Simulation summary

InSiP (R3m); hybrid DFT (HSE06); mean atomic volume 23.7 Å³ per atom
monoclinic SnK2SeTe (P2_1/m); r2SCAN50; calculated min. direct gap 3.326 eV; optical transition energy (median) 6.122 eV
monoclinic CoIrMo (P2_1/m); DFT (r2SCAN); mean atomic volume 13.2 Å³ per atom
monoclinic TaScS4 (P2/m), +2.4% biaxial strain in the (100) plane; r2SCAN+rVV10; calculated min. direct gap 0.595 eV
monoclinic Pd2Ca2TeSeO12 (C2); DFT (PBEsol); electron effective mass m* 2.66 m_e
SrLaCu2Al12 (I4/mmm), on the lattice of SrLaCu2Ga12; AM05; calculated E_gap 0.00 eV
vacancy-ordered double perovskite caesium hexachloroplatinate; hybrid DFT (HSE06); calculated min. direct gap 3.457 eV; direction-averaged hole mass mh (harmonic mean) 3.751 m_e [experimental value: optical gap = 2.16 eV (powder)]
orthorhombic SnAu2SrSe4 (I222); mBJ; calculated min. direct gap 1.214 eV
tetragonal CuPd8 (I4/mmm); DFT (r2SCAN); bulk modulus 182 GPa
monoclinic C7H12Cl6N6O6 (C2), at 3 GPa; PET-OMat-S+D3(BJ) (machine-learned potential); lowest zone-center optical phonon frequency (negative if imaginary) 47.42 cm-1
cubic Zn7Ta (Fm-3m), +1.5% uniaxial strain along [111]; DFT (PBEsol) (remark: doubtful); energy difference ΔE with respect to the unstrained lattice 1.007 meV/atom
hexagonal Mo3Ni2O8 (P6_3mc), +2% uniaxial strain along [0001]; PBEsol+DMFT (remark: doubtful: a label or description may not fit the structure that was computed); long-time d-shell moment in the paramagnet (maximum over sites) 1.875 μ_B; maximum short-time (τ = 0) d-shell moment 1.924 μ_B
tetragonal ordered TiIn0.5Ga0.5 (P4/mmm); DFT (PBEsol); electronic density of states near the Fermi level (within about 0.2 eV) 0.745 states/eV per atom; mean Fermi velocity ⟨vF⟩ 3.296 10⁵ m/s; polycrystalline shear modulus in the Voigt-Reuss-Hill approximation 66.70 GPa; Young's modulus E in the Hill approximation 168.2 GPa; single-crystal elastic constant C11 205.2 GPa; single-crystal elastic constant C12 69.05 GPa
tetragonal ZnWSi2 (I-4m2); DFT (PBEsol); electronic density of states near the Fermi level (within about 0.2 eV) 0.622 states/eV per atom; mean Fermi velocity ⟨vF⟩ 4.101 10⁵ m/s
Ba2IrS6 (Fm-3m); DFT (PBEsol); heat of formation -0.86 eV per atom
rhombohedral C3H12GaN (R3m), at 6 GPa; HSE06+D3 (remark: doubtful); electron effective mass m* 1.61 m_e
hcp cadmium metal; optB88-vdW (remark: doubtful: it relaxed to a cell whose proportions differ from the given one's by over 8%); mean atomic volume 22.0 Å³ per atom [experimental value: volume = 21.59 Å³/atom (diffraction)]
monoclinic NaHTe (P2_1/m); hybrid DFT (HSE06); bulk modulus 14 GPa
monoclinic NbLaMg2O6 (C2/m); GW (G₀W₀@r2SCAN); calculated min. direct gap 4.700 eV
tetragonal CuAg4Ba2Ge3 (P-4m2); SCAN (remark: doubtful); electronic density of states near the Fermi level (within about 0.2 eV) 0.398 states/eV per atom
tetragonal RhPd2Fe (I-4m2); DFT (r2SCAN) (remark: doubtful); orbital moment m_orb of the most strongly magnetic element 0.056 μ_B
triclinic Hg2SnGeBi3P (P1); vdW-DF2; calculated E_gap 0.00 eV
trigonal IrRbSbO6 (P312); vdW-DF-C09; electronic density of states near the Fermi level (within about 0.2 eV) 0.693 states/eV per atom; spin polarisation in the vicinity of the Fermi level 34.19 %; largest atomic spin magnetic moment 0.662 μ_B
triclinic C3H7PO2 (P-1); DD-PBE0; calculated E_gap 7.86 eV